Calculated properties

formula  space group  case  theory  remark  result  measured
Sc6CN2  C2/m, #12  -  r2SCAN meta-GGA  -  volume 16.5 Å³ per atom  -
HfTiIr  Imma, #74  (121) surface plane  r2SCAN meta-GGA  -  work function 3.83 eV  -
Hf4GaN2  Cmcm, #63  (001) surface plane  r2SCAN meta-GGA  -  surface energy 2.13 J/m²  -
Sc2NiSi  Amm2  -  r2SCAN+rVV10  -  density 4.24 g/cm³; energy above competing phases 62 meV/atom; cohesive energy 5.23 eV/atom; states at Fermi level 0.51 per eV per atom  -
Tl3AgTe2  P21/c, #14  -  HSE06 hybrid DFT  -  calculated band gap 0.90 eV  -
Bi12AlO20  I23, #197  -  r2SCAN, from the optical spectrum  -  plasma energy of the free electrons 1.03 eV  -
SrLa2Cu6  P6/mmm, #191  -  Meep, on r2SCAN  -  wire-grid extinction ratio at 365 nm 21.7 dB; wire-grid transmittance at 365 nm 64 %  -
Rb2Cu2SnTe4  Ibam, #72  -  HSE06 hybrid DFT  -  calculated least direct gap 1.21 eV  -
HfB2O5  P21/c, #14  -  r2SCANh  -  electronic permittivity 3.66; lowest optical vibration at Γ 115 cm⁻¹; highest vibration at Γ, with the longitudinal shift 1333 cm⁻¹  -
Zr2TiO6  P42/mnm, #136  -  Boltzmann equation in the hybrid HSE06  -  share of the lattice thermal conductivity that is tunnelling between modes at 300 K by the Boltzmann equation in HSE06 20.27 %; ratio of the best direction's lattice thermal conductivity to the worst's at 300 K by the Boltzmann equation in HSE06 1.03; lattice thermal conductivity in HSE06 at 300 K in the worst direction 4.42 W/(m K); mean width of the phonons, as a share of their frequency, at 300 K by the Boltzmann equation in HSE06 5.06 %; mean lattice thermal conductivity at 300 K by the Boltzmann equation in HSE06 4.47 W/(m K)  -
CuAlTeS  Cc  -  r2SCAN meta-GGA  -  lattice thermal conductivity along a at 300 K by the Boltzmann equation in r2SCAN 6.66 W/(m K); lattice thermal conductivity along b at 300 K by the Boltzmann equation in r2SCAN 6.11 W/(m K); lattice thermal conductivity along c at 300 K by the Boltzmann equation in r2SCAN 7.67 W/(m K); free path beyond which half of the heat is carried at 300 K by the Boltzmann equation in r2SCAN 198.6 nm; mean lattice thermal conductivity with one isotope of each element at 300 K by the Boltzmann equation in r2SCAN 6.98 W/(m K); share of the heat-carrying phonons' scattering that is by four-phonon collisions at 300 K by the Boltzmann equation in r2SCAN 10.4 %  -
Li2ZnGeO4 (lithium zinc germanate)  Pc, #7  -  r2SCAN+rVV10  -  hydrostatic piezoelectric coefficient 0.6 pC/N; largest piezoelectric shear coefficient 12.7 pC/N; largest coupling of a shear thickness vibration 11.8 %  -
Sc4Ru7Ge6  Im-3m, #229  -  r2SCAN meta-GGA  -  resistivity at 300 K of a square wire 8 nm wide in r2SCAN, with any correction for spin-orbit coupling 123.7 μΩ cm; Drude lifetime of the electrons at 300 K in r2SCAN, with any correction for spin-orbit coupling 10.5 fs; phonon-limited resistivity at 77 K by Ziman's formula in r2SCAN, with any correction for spin-orbit coupling 14.41 μΩ cm; plasma energy in r2SCAN, with any correction for spin-orbit coupling 2.22 eV; rise of the phonon-limited resistivity with temperature at 300 K 0.363 % per K; ratio of the highest to the lowest resistivity by direction in r2SCAN, with any correction for spin-orbit coupling 1.00  -
SrGaO(BO3)  Ccc2, #37  -  HSE06 hybrid DFT  -  lattice thermal conductivity in its best direction at 300 K by the Boltzmann equation in HSE06 2.28 W/(m K)  -
ordered Mg0.75Zn0.25O  I4/mmm, #139  -  HSE06 hybrid DFT  -  calculated least direct gap 5.57 eV  -
MnTeO3  Pnma  -  PBEsol+DMFT at 600 K with no U on the anions, paramagnetic, at long wavelengths  -  long-wave refractive index by DMFT 2.286  -
Zn(SCN)2  C2/m, #12  (001) surface plane  r2SCAN meta-GGA  perhaps lowered by a distortion  surface energy 0.03 J/m²  -
AgIn2AsTe2  I-4m2  -  PBE0  -  calculated band gap 1.08 eV  -
ordered Sc0.25Al0.75N  Pmn21, #31  -  HSE06 hybrid DFT  -  calculated band gap 5.06 eV  -
Zn2SiS4  I-42m, #121  -  DD-r2SCANH with spin-orbit coupling  -  calculated band gap 4.78 eV  -
Ca3AlN3  P21/c, #14  -  r2SCAN meta-GGA  -  lattice thermal conductivity along a at 300 K by the Boltzmann equation in r2SCAN 3.39 W/(m K); lattice thermal conductivity along b at 300 K by the Boltzmann equation in r2SCAN 3.20 W/(m K); lattice thermal conductivity along c at 300 K by the Boltzmann equation in r2SCAN 3.47 W/(m K); free path beyond which half of the heat is carried at 300 K by the Boltzmann equation in r2SCAN 23.3 nm; mean lattice thermal conductivity with one isotope of each element at 300 K by the Boltzmann equation in r2SCAN 3.36 W/(m K); share of the heat-carrying phonons' scattering that is by four-phonon collisions at 300 K by the Boltzmann equation in r2SCAN 9.3 %  -
BaZnO2 (barium zincate)  P3121, #152  -  perturbation theory (r2SCAN)  -  electronic permittivity, as AMSET was given it 3.9  -
Sc2Au3Ga5  Cmc21, #36  -  r2SCAN meta-GGA  -  highest vibration at Γ, without the longitudinal shift 228 cm⁻¹; lowest optical vibration 36 cm⁻¹; frequency of Sc in step with its own copies 165 cm⁻¹  -
Ba2SrTi2O7  Fmm2, #42  (010) surface plane  r2SCAN meta-GGA  -  ionization energy 3.35 eV  -
Ba2CrNbO6  R-3m, #166  -  r2SCAN meta-GGA  -  largest atomic moment 2.30 μB; magnetisation 0.00 T; lead of parallel spins over the best other order -25 meV per magnetic atom  -
cubic hafnium pyrovanadate  Pa-3, #205  -  r2SCAN meta-GGA  -  volume 17.5 Å³ per atom  volume = 16.77 Å³/atom (diffraction)
Mg2Pd7Hg3  I4/mmm, #139  -  r2SCAN meta-GGA  -  calculated band gap 0.00 eV  -
Bi3O2S3  C2/m, #12  -  r2SCAN meta-GGA  -  bulk modulus 61 GPa  -
SiTeS  P-1  temperature: 600, bands: hse06, carriers: holes, doping: 19  phonons at Γ and the response to a field (r2SCAN)  -  static permittivity, as AMSET was given it 6.0; polar phonon's effective energy 55 meV  -
zircon-type hafnium silicate  -  -  r2SCANh, of the electrons alone, at long wavelengths  -  birefringence 0.052; refractive index 1.892  -
PdTeCl2  P-1, #2  -  rev-vdW-DF2  -  volume 24.0 Å³ per atom  -
NbSi  Cmcm, #63  -  linear response in r2SCAN  -  electron-phonon coupling λ 0.84  -